Simulation summary

scandium tantalate (ScTaO₄) [No. 36], at 5 GPa
functional: DFT-PBEsol
volume per atom: 12.1 Å³ per atom

Ta₄AsBr [No. 99]
functional: DFT-PBE
enthalpy of formation: -0.20 eV/atom

BaTiO2S [Pmm2], -0.8% biaxial strain in the (010) plane
functional: DFT-PBEsol
E_strained − E_unstrained: 1.430 meV atom⁻¹
mean in-plane normal stress in the tension-positive convention: -1.560 GPa

tungsten disulfide (WS₂) [No. 194], -1.2% biaxial strain in the (0001) plane
functional: GFN1-xTB (tight binding)
lowest zone-centre optic mode frequency (negative when imaginary): 23.12 1/cm

AgTlSe₂ [No. 119]
functional: SevenNet-l3i5 (machine-learned potential)
remark: doubtful: it relaxed to a cell whose proportions differ from the given one's by over 8%
C11: 39.42 GPa
C12: 37.72 GPa
C13: 39.92 GPa
C33: 51.69 GPa
C44: -0.77 GPa

double perovskite Ba₂LiOsO₆, +1.5% biaxial strain in the (111) plane
functional: DFT-PBE
a-axis lattice constant: 8.261 Å
density: 6.692 g/cm^3
mean nearest-neighbor separation: 2.142 Å
distance from oxygen to the closest atom in its first coordination shell: 1.917 Å
maximum distance from O to its first-shell neighbors: 1.917 Å
relative change in the (111) interplanar spacing: -0.774 %
experiment: unstrained Ba2LiOsO6 (Fm-3m): a = 8.101 Å (time-of-flight neutron powder diffraction)

Cr₂SbTe [No. 187], -2.4% biaxial strain in the (0001) plane
functional: r2SCAN+rVV10
magnetization M: 1.75 μ_B/atom

GeScSbS4 [I-4m2]
functional: DFT-PBE
density: 3.917 g/cm^3
mean nearest-neighbor separation: 2.633 Å
a-axis lattice constant: 5.388 Å
unit-cell parameter c: 10.73 Å
mean Sc-site bond distance (CN = 6): 2.647 Å

LiMn₃Fe₄O₁₂ [No. 204]
functional: DFT-r2SCAN
magnetization M: 1.50 μ_B/atom

NbW [No. 129]
functional: DFT-r2SCAN
electronic DOS in a window of about ±0.2 eV centered on the Fermi energy: 0.643 states/eV per atom

LiCdPO₄ [No. 82], +0.8% biaxial strain in the (110) plane
functional: DFT-PBE
ε_s: 6.4

TiSn₂Se₆ [No. 12]
functional: DFT (LDA)
electronic DOS in a window of about ±0.2 eV centered on the Fermi energy: 0.315 states/eV per atom